HSEsol gives 4H-CdI2 a theoretical least direct gap of 3.36 eV and a density of 5.58 g/cm³. In experiments on it, the smallest direct gap is 3.8 eV (at an unstated temperature, by optical reflectivity, on a single crystal) and the density is 5.67 g/cm³.
r2SCAN gives Gd2YH4 (I4/mmm) a density of 6.31 g/cm³, an energy above competing phases of 42 meV/atom, a cohesive energy of 3.69 eV/atom and a states at Fermi level of 0.32 per eV per atom.
r2SCAN gives LaMnON (Pmmn) a magnetic moment of 0.00 μB/atom.
r2SCAN gives SrPa2O6 (P-3m1) a density of 8.50 g/cm³, an energy above competing phases of -100 meV/atom and a cohesive energy of 7.35 eV/atom.
r²SCAN+rVV10 gives ThCoAsH2 (P-6m2) a formation energy of -0.67 eV/atom.
HSE06 predicts that CsLaS2 (P63/mmc) has a theoretical least direct gap of 3.61 eV.
PBE gives Cs3MgH5 (I4/mcm) a density of 3.12 g/cm³, an energy above competing phases of -4 meV/atom and a cohesive energy of 1.88 eV/atom.
r²SCAN+rVV10 gives BaGdCuTe3 (Cmcm) a density of 6.57 g/cm³ and a cohesive energy of 4.49 eV/atom.
r2SCAN predicts that NbNiB (P-62m) has a bulk modulus of 267 GPa.
r²SCAN+rVV10 predicts that Li3BN2 (P42/mnm) has a volume of 9.2 Å³/atom. When it is measured, the volume is 9.45 Å³/atom (diffraction).
r2SCAN predicts that MnPd3Te4 (P-3m1) has a formation energy of -0.37 eV/atom.
r2SCAN gives ScZrC2 (R-3m) a magnetic moment of 0.00 μB/atom.
r2SCAN predicts that Ba3MnGe (P4/nmm) has a theoretical band gap of 0.00 eV.
r²SCAN+U+rVV10 predicts that KFeF4 (Pnma) has a theoretical least direct gap of 3.61 eV.
PBE gives Co3S4 (Fd-3m) a density of 5.05 g/cm³, an energy above competing phases of -10 meV/atom, a cohesive energy of 4.35 eV/atom and a states at Fermi level of 0.79 per eV per atom. Experimentally, it has a density of 4.8 g/cm³ (linnaeite).
BEEF-vdW predicts that KAu (P63/mmc) has a volume of 36.9 Å³/atom.
r2SCAN predicts that Eu2HBO5 (P1) has a volume of 11.7 Å³/atom.
r²SCAN+U predicts that FeHfO3 (Cc) has a formation energy of -2.88 eV/atom.
r2SCAN gives Mn3Fe2Ga (I41md) a formation energy of -0.05 eV/atom.
HSE06 predicts that RbBaHfTaO6 (F-43m) has a theoretical least direct gap of 4.32 eV.
r2SCAN predicts that CuMnFeTe3 (Cc) has a largest atomic moment of 4.29 μB, a magnetisation of 0.00 T and a lead of parallel spins over the best other order of -163 meV per magnetic atom.
HSE06 predicts that TlLaMnO4 (P4/nmm) has a band gap by HSE06 of 0.86 eV.
HSE06 gives ZnInSnN3 (Cc) a theoretical band gap of 1.04 eV.
r²SCAN+rVV10 predicts that Na3TeO3F3 (R3) has a magnetic moment of 0.00 μB/atom.